| formula | space group | case | functional | remark | result | experimental value |
|---|---|---|---|---|---|---|
| Nb5Si3 | P63/mcm | (10-11) surface | r2SCAN+rVV10 | - | work function 3.97 eV | - |
| tetragonal SrAu$_2$O$_4$ | I4$_1$/a | He$_\text{i}$ | r2SCAN | in a cell of 14 atoms | binding energy of a single interstitial He atom -0.96 eV; partial atomic volume of a single added He atom 13.2 Å3 | - |
| tetragonal HfNi$_4$As$_2$(201) surface | P4$_2$/mnm | nonmagnetic calculation | r2SCAN | - | work function 4.54 eV | - |
| orthorhombic BiSbS$_3$ | Pnma | - | r2SCAN+D4 | - | total magnetic moment per atom 0.00 μ_B/atom | - |
| orthorhombic La$_3$Mg$_4$Rh$_4$ | Immm | - | r2SCAN | - | bulk modulus B$_0$ 75 GPa | - |
| Ti2V4O9 | P-3c1 | - | r2SCAN+U | - | shear modulus G 96 GPa; Young's modulus (Y) 250 GPa | - |
| cubic chromium | Im$\bar{3}$m | nonmagnetic calculation | r2SCAN | - | mean atomic volume 11.3 Å^3/atom | Cr (Im-3m): volume = 11.99 Å³/atom (diffraction) |
| monoclinic GeSi$_2$As$_3$ | Cm | - | r2SCAN+D4 | - | mean atomic volume 23.4 Å^3/atom | - |
| Lu4N2S3 | C2/m | - | r2SCAN | - | mean atomic volume 19.7 Å^3/atom | - |
| Li12Ag6In | R-3 | (21-31) surface | r2SCAN | - | specific surface energy 0.71 J m-2 | - |
| orthorhombic YTi$_4$N$_6$(130) surface | Cmcm | - | the study of adsorption in HSE06 (starting from r2SCAN's structures) | at this coverage | H adsorption energy (HSE06) -0.618 eV | - |
| Mg3NF3 | Pm-3m | - | QSGW with the vertex | - | vertex-corrected QSGW band gap 7.68 eV; smallest direct gap in vertex-corrected quasiparticle self-consistent GW 7.68 eV | - |
| CuIn3Sb2Te2 | P-4m2 | - | r2SCAN | - | shear modulus G 22 GPa; Young's modulus (Y) 56 GPa | - |
| rhombohedral Ca$_7$ZnZr$_8$(BO$_3$)$_{16}$ | R$\bar{3}$ | - | PBE0 | - | crystal density 3.74 g/cc; formation energy ΔE$_{cp}$ relative to the most competing phases 22 meV/atom | - |
| Cs2ZrGe3O9 | P63/m | - | r2SCAN | - | crystal density 4.73 g/cc; formation energy ΔE$_{cp}$ relative to the most competing phases -26 meV/atom; atomization energy per atom 5.28 eV per atom | - |
| triclinic Y$_7$CuMn$_8$Te$_8$O$_{48}$ | P1 | - | r2SCAN+U | the magnetic order is undecided | largest site-resolved magnetic moment 3.35 μ_B; spontaneous magnetization 0.40 T; energy advantage of parallel spin alignment over the best alternative arrangement 1 meV per magnetic atom | - |